{"formula": "orthorhombic germanium(II) telluride", "xc": "MACE-MPA-0 (machine-learned potential)", "remark": "doubtful: it includes the strain energy of another functional's geometry", "formation energy [eV/atom]": -0.10, "measured": "GeTe (R3m): formation enthalpy = -7.8 kcal/mol, or -0.169 eV/atom (298 K)"}
{"formula": "GaAlPAs", "sg": "P3m1", "case": "+1% equibiaxial strain in (0001)", "xc": "LDA", "mean electron effective mass [m_e]": 0.15}
{"formula": "tungsten(IV) sulfide (WS2)", "case": "two-dimensional crystal, uniaxial strain ε_yy = +0.5%, y in-plane and ⊥ shortest lattice vector", "xc": "MACE-MPA-0+D3(BJ) (machine-learned potential)", "energy relative to the unstrained cell [meV/atom]": 0.342, "uniaxial stress, positive in tension [N/m]": 0.756}
{"formula": "Ga4As3Sb", "sg": "Cm", "case": "+1.5% equibiaxial strain in (001)", "xc": "PBEsol", "volume [Å³/atom]": 24.5}
{"formula": "hexagonal iron monogermanide", "sg": "P6/mmm", "xc": "LDA", "net magnetic moment [μB/atom]": 0.63, "measured": "FeGe (cubic B20, P213): saturation moment per atom = 0.5 μB"}
{"formula": "Pt2AuAg", "sg": "C2/m", "case": "shear strain of +3.38% between the [100] and [010] directions", "xc": "PBEsol", "density of states within about 0.2 eV of the Fermi level [states/eV per atom]": 0.492, "energy relative to the unstrained cell [meV/atom]": 1.807, "shear stress [GPa]": 1.114}
{"formula": "Zr3N", "sg": "R-3c", "case": "-1.5% equibiaxial strain in (0001)", "xc": "PBEsol", "lattice constant a [Å]": 5.527, "lattice constant c [Å]": 15.75, "density [g/cm³]": 6.879, "mean distance to the nearest neighbour [Å]": 2.235, "shortest distance from N to its first shell of neighbours [Å]": 2.235, "longest distance from N to its first shell of neighbours [Å]": 2.235}
{"formula": "Zn2NCl", "sg": "R3m", "xc": "PBE+D3", "remark": "doubtful: the gap is so narrow that the bands may be crossed or inverted", "theoretical smallest direct gap [eV]": 0.038, "measured": "Zn2NCl (Pna21): band gap = 3.21 eV"}
{"formula": "LaRu2P2", "sg": "I4/mmm", "case": "(110)-plane biaxial strain: +2.4%, cell clamped out of plane", "xc": "PBE", "density of states within about 0.2 eV of the Fermi level [states/eV per atom]": 0.576, "energy relative to the unstrained cell [meV/atom]": 16.62, "mean in-plane stress, positive in tension [GPa]": 6.128}
{"formula": "Bi2FeAlO6", "sg": "P4/mmm", "xc": "r2SCAN", "density of states within about 0.2 eV of the Fermi level [states/eV per atom]": 0.269, "spin polarisation near the Fermi level [%]": -54.23}
{"formula": "Ba4MgZr5O15", "sg": "Cmmm", "xc": "MACE-MPA-0 (machine-learned potential)", "remark": "without LO-TO splitting", "highest zone-center phonon frequency [cm-1]": 819}
{"formula": "Hf2PtS2Se4", "sg": "P3m1", "xc": "PET-OMAD-S (machine-learned potential)", "remark": "doubtful: it includes the strain energy of another functional's geometry", "formation energy [eV/atom]": -1.06}
{"formula": "GaAl", "sg": "Cmmm", "xc": "optB86b-vdW", "remark": "doubtful: the k-mesh, or the interpolation on it, may be too coarse", "density of states within about 0.2 eV of the Fermi level [states/eV per atom]": 0.414, "mean Fermi velocity [10⁵ m/s]": 14.39}
{"formula": "WMoC2", "sg": "Pmm2", "case": "shear strain of +2.25% between the [100] and [010] directions", "xc": "PBE", "density of states within about 0.2 eV of the Fermi level [states/eV per atom]": 0.187, "mean Fermi velocity [10⁵ m/s]": 5.048}
{"formula": "cesium sodium lanthanum chloride (Cs2NaLaCl6)", "sg": "P4/mmm", "case": "P4/mmm ordered phase, 33% dissimilar pairs", "xc": "PBEsol", "volume [Å³/atom]": 34.1}
{"formula": "Sr2MnFeO6", "sg": "P4/mmm", "xc": "WC", "net magnetic moment [μB/atom]": 0.65}
{"formula": "AgAlV3O8", "sg": "Cm", "xc": "PBE+U", "lattice constant a [Å]": 12.28, "lattice constant b [Å]": 3.801, "lattice constant c [Å]": 6.439, "β of the conventional cell [°]": 107.5}
{"formula": "NiIrGe", "sg": "P4/nmm", "xc": "SevenNet-l3i5 (machine-learned potential)", "shear modulus (Hill average) [GPa]": 35.65, "Young's modulus (Hill average) [GPa]": 102.2, "elastic constant C11 [GPa]": 300.6, "elastic constant C12 [GPa]": 244.5, "elastic constant C13 [GPa]": 201.2, "elastic constant C33 [GPa]": 403.6}
{"formula": "In2BiBr", "sg": "Imm2", "case": "(001)-plane biaxial strain: +2.25%, cell clamped out of plane", "xc": "PBEsol", "theoretical band gap [eV]": 0.00}
{"formula": "Sr2RuNbO6", "sg": "I4/m", "case": "-1% equibiaxial strain in (001)", "xc": "PBE", "strain normal to the (001) plane [%]": 0.732}
{"formula": "NbTaSi2", "sg": "P4/mmm", "case": "in the HfTaSi2 lattice", "xc": "PBEsol", "density of states within about 0.2 eV of the Fermi level [states/eV per atom]": 0.665, "mean Fermi velocity [10⁵ m/s]": 5.298, "shear modulus (Hill average) [GPa]": 59.47, "Young's modulus (Hill average) [GPa]": 155.3, "elastic constant C11 [GPa]": 209.3, "elastic constant C12 [GPa]": 149.7}
{"formula": "HfMo5CN5", "sg": "P3m1", "case": "-0.75% equibiaxial strain in (0001)", "xc": "PET-MAD-S 1.6 (machine-learned potential)", "volume [Å³/atom]": 10.3}
{"formula": "Ba3SrO4", "sg": "Pm-3m", "xc": "PBE0@PBE", "theoretical band gap [eV]": 4.41}
{"formula": "Rb3Fe2CoF9", "sg": "P4/mmm", "xc": "PBE+U", "lattice constant a [Å]": 4.242, "lattice constant c [Å]": 12.56}